* quartz-type AlAsO4: PBE volume 15 Å³ per atom [lab value: volume 13.66 Å³/atom (diffraction)]
* hexagonal B2Re, uniaxially strained by +2% along [1-100]: r2SCAN (remark: without LO-TO splitting) highest optical phonon frequency at Γ 793 cm⁻¹
* rhombohedral Al2AsP (R3m, rhombohedral), +1.2% equibiaxial strain in (0001): r2SCAN strain energy Es 3.530 meV per atom, mean in-plane stress σ∥ (positive = tensile) 2.160 GPa
* GeFe2O4 (Fd-3m): PBE volume 11 Å³ per atom [lab value: volume 10.63 Å³/atom (diffraction)]
* orthorhombic Hf3N2O3 (Cmcm, orthorhombic), uniaxially strained by +0.75% along [001]: rev-vdW-DF2 conduction-band effective mass 0.92 mₑ
* monoclinic Cu2F7NaV (C2/m, monoclinic): PBE+U ΔEf -2.5 eV atom⁻¹
* HfTiO4 (Pmn21), +0.75% biaxial strain in the (001) plane: PET-OMAD-S (machine-learned potential) strain energy Es 0.678 meV per atom, mean in-plane stress σ∥ (positive = tensile) 0.789 GPa
* SnSi2 (Imm2): LAK ΔEf 0.2 eV atom⁻¹
* hexagonal Ir3LaSi2 (P6/mmm, hexagonal): PET-MAD-S 1.6 (machine-learned potential) ΔEf -1.0 eV atom⁻¹
* TiAl3N4 (P-43m): rVV10 ΔEf -1.3 eV atom⁻¹
* CuPt (P4/mmm), at 6 GPa: vdW-DF2 Fermi-surface average of vF 4.325 10⁵ m/s
* hexagonal C2VW (P-6m2, hexagonal): r2SCAN ΔEf -0.2 eV atom⁻¹
* tetragonal AuBr (P42/ncm, tetragonal): revPBE+D3(BJ) calculated band gap 1.7 eV
* CrB-type GeY: r2SCAN near-Fermi-level density of states (DOS, window half-width ≈ 0.2 eV) 0.456 states/eV per atom, Fermi-surface average of vF 5.003 10⁵ m/s
* monoclinic NbO5Ta (P21/m, monoclinic): CHGNet 0.3.0 (machine-learned potential) volume 14 Å³ per atom
* InP (R-3m): PBEsol polycrystalline shear modulus in the Voigt-Reuss-Hill approximation 30.96 GPa, Hill Young's modulus EH 79.14 GPa, elastic constant C11 103.3 GPa, elastic constant C12 38.25 GPa, elastic constant C13 28.24 GPa [lab value: InP (F-43m): shear modulus 33 GPa; InP (zincblende, F-43m): Young's modulus 93.8 GPa (isotropic polycrystal average)]
* CsTlI2 (P-3m1): PET-MAD-S 1.6 (machine-learned potential) lowest optical-branch frequency at the BZ center (negative for an imaginary mode) 30.59 cm⁻¹
* cubic Co4NbW (F-43m, cubic): PBEsol ΔEf -0.1 eV atom⁻¹
* orthorhombic Fe2Ni2PdPt3 (Pmm2, orthorhombic), under uniaxial strain of -2.4% in the [001] direction, other dimensions fixed: PBE calculated band gap 0.0 eV
* rhombohedral AlInO3 (R-3c, rhombohedral): PBEsol (remark: doubtful) optical birefringence (extraordinary minus ordinary) -0.031
* Mg2LuB6 (Cmmm): revTPSS near-Fermi-level density of states (DOS, window half-width ≈ 0.2 eV) 0.184 states/eV per atom
* Pb2TiNbO6 (Amm2): optB86b-vdW calculated band gap 0.0 eV
* orthorhombic B2In2N3P (Amm2, orthorhombic): PBEsol crystallographic density Dx 5.452 g/cm³, mean NN distance 1.778 Å, lattice parameter a 2.974 Å, b 5.233 Å, lattice parameter c 12.69 Å, average distance from the In site to its 4 nearest neighbors 2.451 Å
* SC16 AlAs: PBEsol volume 21 Å³ per atom [lab value: AlAs (F-43m): volume 22.67 Å³/atom (diffraction)]